TlNiSb2O8 in Immm
functional: r2SCAN
net magnetic moment μ: 0.00 μB per atom

HfZr5Ir3 in Fmmm
functional: r2SCAN
net magnetic moment μ: 0.00 μB per atom

KP4N7 in Pnma
functional: r2SCAN
net magnetic moment μ: 0.00 μB per atom

Cr2TaO6 in C2/m
functional: r2SCAN+U+rVV10
net magnetic moment μ: 0.00 μB per atom

NaGdS2 in R-3m
functional: HSE06
net magnetic moment μ: 0.00 μB per atom
experiment: saturation moment per atom 1.8 μB (powder, 0.5 K, SQUID magnetometry)

Gd2OBr2 in P-3m1
functional: r2SCAN+rVV10
net magnetic moment μ: 0.00 μB per atom

Ti5Ge3 in P63/mcm
functional: PBE
net magnetic moment μ: 0.00 μB per atom

RbAlBr4 in Pnma
functional: r2SCAN+rVV10
net magnetic moment μ: 0.00 μB per atom

LiCuO in I4/mmm
functional: r2SCANh
net magnetic moment μ: 0.00 μB per atom

RhZrNb2S6 in P6_322
functional: r2SCAN
net magnetic moment μ: 0.00 μB per atom

KB2O3F in P3
functional: r2SCAN
net magnetic moment μ: 0.00 μB per atom

CuZn2AlSe4 in I-42m
functional: HSE06
net magnetic moment μ: 0.00 μB per atom